Simulation summary

## monoclinic Pb₇S₃Se₄ in C2/m, No. 12, iodine incorporated on the sulfur sublattice (I_S) (site 2 of 2), 1 in 9
HSE06 results
calculated width of the largest electronic gap close to EF: 0.790 eV
calculated energy separation between the highest filled and lowest empty states: 0.000 eV

## wolframite-type InVO4 in P2/c, Li substituting for V, 1 in 4
HSE06 results
remark: doubtful
calculated width of the largest electronic gap close to EF: 1.019 eV

## wurtzite MgTe in P63mc
HSE06 results
calculated width of the largest electronic gap close to EF: 3.313 eV
calculated energy separation between the highest filled and lowest empty states: 3.313 eV
measured: band gap = 3.49 eV (β, wurtzite, direct)

## monoclinic Cu₂ZnSiS₂Te₂ in C2, No. 5
HSE06 results
calculated width of the largest electronic gap close to EF: 1.801 eV
calculated energy separation between the highest filled and lowest empty states: 1.801 eV

## monoclinic Y₂ZrO₅ in C2/c, No. 15, chlorine incorporated on the oxygen sublattice (Cl_O) (site 3 of 3), 1 in 20
PBEsol results
calculated width of the largest electronic gap close to EF: 3.620 eV
calculated energy separation between the highest filled and lowest empty states: 0.316 eV

## Zn₂SiO₄-V in Imma, No. 74
DD-RSH-CAM results
calculated width of the largest electronic gap close to EF: 6.055 eV
calculated energy separation between the highest filled and lowest empty states: 6.055 eV
measured: Zn2SiO4 (willemite, R-3): band gap = 5.4 eV

## NaLiSn2Br6 in R3, Ga substituting for Sn (site 1 of 2), 1 in 6
PBEsol results
remark: doubtful: the moment doesn't fit the electron count, so bands are partly filled on this k-mesh
calculated width of the largest electronic gap close to EF: 1.343 eV
calculated energy separation between the highest filled and lowest empty states: 0.000 eV

## Mg3Cd3S2Se4 in P3m1, neutral Se-on-S antisite (next to 4 Mg), 36-atom cell
RS-DDH results
calculated width of the largest electronic gap close to EF: 2.458 eV
calculated energy separation between the highest filled and lowest empty states: 2.458 eV

## chalcopyrite ZnGeP2 in I-42d, Se substituting for Ge, 6.25% Se
SCAN+rVV10 results
calculated width of the largest electronic gap close to EF: 0.828 eV
calculated energy separation between the highest filled and lowest empty states: 0.828 eV
measured: undoped ZnGeP2 (I-42d): band gap = 2.0 eV (single crystal, absorption edge and electroreflectance)

## monoclinic ZnTiSiO₅ in Cc, No. 9
WC results
calculated width of the largest electronic gap close to EF: 3.111 eV
calculated energy separation between the highest filled and lowest empty states: 3.111 eV

## monoclinic LaCuSe₂ in P2₁/c, No. 14
OFR2 results
calculated width of the largest electronic gap close to EF: 1.007 eV
calculated energy separation between the highest filled and lowest empty states: 1.007 eV

## Rb3AlF6 in I4/m
r2SCAN results
calculated width of the largest electronic gap close to EF: 7.283 eV
calculated energy separation between the highest filled and lowest empty states: 7.283 eV

## Ruddlesden–Popper Sr₃Ti₂O₇, tungsten incorporated on the strontium sublattice (W_Sr) (12-fold site), 1 in 12
r2SCAN results
remark: doubtful: the moment doesn't fit the electron count, so bands are partly filled on this k-mesh
calculated width of the largest electronic gap close to EF: 1.928 eV
calculated energy separation between the highest filled and lowest empty states: 0.000 eV
measured: undoped Sr3Ti2O7 (layered perovskite, I4/mmm): band gap = 3.2 eV

## tetragonal CsRbK₂OI₂ in I4mm, No. 107, neutral cesium antisite on the rubidium site (Cs_Rb), 35-atom cell
PBEsol results
calculated width of the largest electronic gap close to EF: 1.492 eV
calculated energy separation between the highest filled and lowest empty states: 1.492 eV

## tetragonal HfSn₂SiO₈ in I4̄m2, No. 119, neutral silicon vacancy (V_Si), 48-atom cell
HSE06 results
calculated width of the largest electronic gap close to EF: 2.716 eV
calculated energy separation between the highest filled and lowest empty states: 2.716 eV
net spin magnetization integrated over the cell: 4 Bohr magnetons
largest local spin magnetic moment μ_spin: 0.763 Bohr magnetons

## alpha-MnMoO₄ in C2/m, No. 12, aluminum incorporated on the manganese sublattice (Al_Mn) (site 2 of 2), 25% Al
HSE06 results
remark: not the ground state
calculated width of the largest electronic gap close to EF: 1.247 eV
calculated energy separation between the highest filled and lowest empty states: 1.167 eV
net spin magnetization integrated over the cell: 16 Bohr magnetons
largest local spin magnetic moment μ_spin: 4.533 Bohr magnetons